Simulation summary

Crystal; Symmetry; Case; Functional; Remark; Computed band-gap energy [eV]; measured
wurtzite BP; P63mc; -; HSE06@PBE; -; 1.8; BP (F-43m): band gap = 2.0 eV (300 K)
monoclinic Cr3Se4; -; uniaxial strain ∥ [010]: +1.6%, transverse dimensions constant; LDA; -; 0.0; -
hexagonal La2O2S; P-3m1; (0001) plane strained biaxially by +1.5%; PBE0; -; 4.9; -
trigonal ordered Ga0.5Al0.5As0.5Sb0.5; P3m1; +0.5% [1-100] uniaxial strain; LDA; -; 0.0; -
orthorhombic Pb2SnSeTe2; Imm2; under biaxial strain of +1.6% in the (010) plane, other dimensions fixed; WC; -; 0.3; -
MgPtAgGa; F-43m; at 2 GPa; optB88-vdW; -; 0.0; -
trigonal ScInGaN3; P3m1; uniaxial strain ∥ [1-100]: +2.25%, transverse dimensions constant; MS2; -; 0.7; -
cubic K3BiCl6; Fm-3m; -; HSE06@PBE; -; 5.0; -
orthorhombic In6P5As; C222; -; PBE0@PBE; -; 1.6; -
orthorhombic Ba2In2O5; Ima2; uniaxial strain ∥ [001]: +1.5%, transverse dimensions constant; PBE+D3(BJ); -; 1.0; Ba2In2O5 (Ima2): optical gap = 2.94 eV (at an unstated temperature, by diffuse reflectance spectroscopy, on a polycrystal)
monoclinic MgZn3Cd2O6; Cm; (100) plane strained biaxially by -1%; r2SCAN+D3(BJ); -; 1.0; -
hexagonal La2HfN2S2; P-6m2; -; PBE0@PBE; -; 1.8; -
GeBi2Te4; -; atomically thin sheet, +1% in-plane uniaxial strain perpendicular to the shortest lattice vector, other dimensions fixed; revPBE; -; 0.3; -
orthorhombic Ca2TiSnO6; Amm2; -; r2SCANh; -; 3.9; -
sulvanite-type Cu3VTe4; P-43m; -; r²SCAN; -; 0.8; -
trigonal SrZrCO; P3m1; -; WC; -; 1.5; -
Ag4In; P-6m2; +3.6% biaxial strain in the (0001) plane, other dimensions held; PBEsol; -; 0.0; -
monoclinic ordered In0.375Al0.625Sb; Cm; under biaxial strain of +3% in the (010) plane, other dimensions fixed; PBEsol; -; 0.2; -
tetragonal WGe2; I4/mmm; -; PBE+D3(BJ); -; 0.0; -
rock salt KF; -; pressurized to 7.5 GPa; HSE06@PBE; -; 9.2; KF (rocksalt, Fm-3m) at ambient pressure: band gap = 10.7 eV
orthorhombic tridymite (SiO2); C2221; uniaxial strain ∥ [100]: +1.6%, transverse dimensions constant; r²SCAN; -; 6.3; unstrained SiO2 (phase not stated): band gap = 8.8 eV (approximate value)
cubic Ca2ZrPbO6; Fm-3m; -; PBEsol; -; 3.0; -
monoclinic Si2GeO6; C2; -; GW (G0W0 from PBE); -; 7.7; -
W2MoReS8; P-6m2; -; PBE; -; 0.0; -
orthorhombic SrPbSn2O6; Pmm2; -; B3LYP; -; 2.9; -
trigonal YLuO3; P3m1; +0.8% [0001] uniaxial strain; GW (G0W0 from PBE); doubtful: the result may have an error that comes from the set-up or the analysis; 4.4; -
GeSi4C4Sn; Imm2; +2% biaxial strain in the (001) plane, other dimensions held; r²SCAN; -; 0.0; -
trigonal ordered TiS1.25Se0.75; P3m1; ordered P3m1 structure with 25% unlike-atom pairs; rev-vdW-DF2; -; 0.0; -
Cd4Zn2S3Se3; P3m1; +1.5% shear strain between [11-20] and [0001]; PBEsol; -; 0.6; -
rhombohedral HfSi2N4; R3m; under biaxial strain of -3% in the (11-20) plane, other dimensions fixed; HSE06@PBE; -; 3.5; -
hexagonal diamond Si; P63/mmc; +2.4% [1-100] uniaxial strain; HSE06@PBE; -; 0.7; unstrained Si (4-layer polytype, P63/mmc): band gap = 1.2 eV (optical transmission)
GeWO5; I4mm; -; LDA; -; 1.6; -